Computed values

Q: What does HSE06 hybrid DFT give for TaLuSe4 (No. 13) (remark: without LO-TO splitting)?
A: The highest phonon wavenumber at q = 0 (without LO–TO splitting) is 272 1/cm.

Q: What does M06-SX give for GaRuSr2 (No. 160) (+0.75% (0001) biaxial strain)?
A: The calculated bandgap energy is 0.00 eV.

Task: estimate the r2SCAN meta-GGA result for AlGaNP (No. 26) (at p = 9 GPa).
Answer: volume per atom 14.2 Å³/atom

Q: What does PET-MAD-S 1.6 (machine-learned potential) give for W3Ta2Ti (No. 38)?
A: The formation energy from the elements is -0.07 eV/atom.

Task: estimate the MACE-MPA-0 (machine-learned potential) result for BaSrScSbO6 (F-43m).
Answer: elastic Debye temperature θD 549.3 K

Task: estimate the HSE06 hybrid DFT result for Hg4S3Te (No. 115) (remark: doubtful: it includes the strain energy of another functional's geometry).
Answer: formation energy from the elements -0.23 eV/atom

Q: What does r2SCAN meta-GGA give for RhIrCuW (No. 119)?
A: The DOS near EF (about ±0.2 eV) is 0.401 states/eV per atom and the ⟨vF⟩ is 6.124 10⁵ m/s.

Task: estimate the PBEsol+DMFT result for Au2VNb (No. 123).
Answer: long-time d-shell moment in the paramagnet (maximum over sites) 0.867 Bohr magnetons, maximum instantaneous local moment of a d shell 2.114 Bohr magnetons and mass enhancement m*/m 1.514

Task: estimate the PET-OMAD-S+D3(BJ) (machine-learned potential) result for HP3-SiS2 (+1.6% (110) biaxial strain).
Answer: mean phonon thermal conductivity κph at a temperature of 300 K 9.396 W m-1 K-1, basal-plane (⊥ c) lattice thermal conductivity at T = 300 K 8.005 W m-1 K-1, κph ∥ c at 300 K 12.18 W m-1 K-1 and isotopically pure lattice thermal conductivity κ_pure at 300 K, averaged over x, y and z 9.545 W m-1 K-1

Task: estimate the N12 result for ZrNbZn (I4mm) (remark: doubtful).
Answer: DOS near EF (about ±0.2 eV) 0.977 states/eV per atom and ⟨vF⟩ 2.884 10⁵ m/s

Q: What does DFT (PBEsol) give for Ni3PdCd8 (Pm-3m)?
A: The softest optical mode frequency at q = 0 (negative if unstable) is 73.32 1/cm.

Task: estimate the MACE-MPA-0 (machine-learned potential) result for MgCdHg2Se4 (Cm).
Answer: compression modulus 40 GPa

Task: estimate the HSE06 hybrid DFT result for AgTlI2 (I4/mcm) (at 3 GPa).
Answer: ΔV/V -11.78 %

Q: What does AM05 give for NbGaO4 (No. 109)?
A: The hole conductivity effective mass (directional harmonic mean) is 1.964 m_e.

Task: estimate the r2SCAN meta-GGA result for Li2AgPSeS3 (Cm).
Answer: mean electronic dielectric constant ε∞ 5.130 and directionally averaged long-wavelength refractive index 2.265

Task: estimate the DFT (PBEsol) result for HfNbNiSi3 (Amm2).
Answer: DOS near EF (about ±0.2 eV) 0.488 states/eV per atom, VRH shear modulus G 77.71 GPa, Hill Young's modulus EH 199.7 GPa, ν (Hill average) 0.285, polycrystalline longitudinal elastic wave velocity vl 5.811 km/s and S-wave velocity of the polycrystalline material 3.188 km/s

Task: estimate the vdW-DF3-opt2 result for HfCdAg2S2Te2 (No. 42).
Answer: volume per atom 28.4 Å³/atom

Task: estimate the r2SCAN meta-GGA result for ZrGeTe (No. 129).
Answer: calculated bandgap energy 0.00 eV
Experimentally, it has a band gap of 0 eV (tetragonal ZrSiS-type (PbFCl-type), metallic, no gap).

Q: What does MACE-MPA-0 (machine-learned potential) give for PtPdIr2O8 (No. 71)?
A: The volume per atom is 11.2 Å³/atom.

Task: estimate the MACE-MPA-0 (machine-learned potential) result for ZrNbVW (F-43m).
Answer: compression modulus 161 GPa

Q: What does optB88-vdW give for rhombohedral double perovskite BiBa2SbO6 (+2% (0001) biaxial strain)?
A: The calculated direct band gap is 2.728 eV.

Q: What does HLE17 give for Sc2CaSe4 (No. 97)?
A: The average electron effective mass is 1.24 m_e.

Q: What does optB86b-vdW give for In2BiSe (R-3m)?
A: The formation energy from the elements is -0.17 eV/atom.

Task: estimate the WC result for AgAuMg2 (No. 225) (relaxed from Fm-3m).
Answer: calculated bandgap energy 0.00 eV

Q: What does PBEsol0 give for Ga4PAs2Sb (No. 82)?
A: The calculated direct band gap is 1.725 eV.

Task: estimate the rev-vdW-DF2 result for SnCdBa (No. 44).
Answer: formation energy from the elements -0.53 eV/atom

Task: estimate the r2SCAN+D3(BJ)-ATM result for SrZnCl4 (I41/a).
Answer: volume per atom 25.0 Å³/atom

Task: estimate the HSE06 hybrid DFT result for Ge2PtSe5S (No. 8).
Answer: calculated bandgap energy 0.95 eV

Task: estimate the HSE06 hybrid DFT result for MoZnO4 (No. 15).
Answer: calculated bandgap energy 4.31 eV
When MoZnO4 (wolframite, P2/c) is measured, the band gap is 3.22 eV.

Task: estimate the HSE06 hybrid DFT result for Pd2LaMgLi (No. 22).
Answer: DOS near EF (about ±0.4 eV) 0.393 states/eV per atom, maximum zone-centre vibrational frequency of the computational cell 375.7 1/cm and mixing enthalpy with respect to I4/mmm Mg2LaPd2 and I4/mmm Li2LaPd2 -15.11 meV atom⁻¹

Task: estimate the r2SCAN meta-GGA result for Pb4CdMgS2Se4 (No. 8).
Answer: mean electronic dielectric constant ε∞ 10.40 and directionally averaged long-wavelength refractive index 3.225

Q: What does HSE12s give for SnRh2Ba (No. 166)?
A: The DOS near EF (about ±0.2 eV) is 0.328 states/eV per atom and the ⟨vF⟩ is 6.598 10⁵ m/s.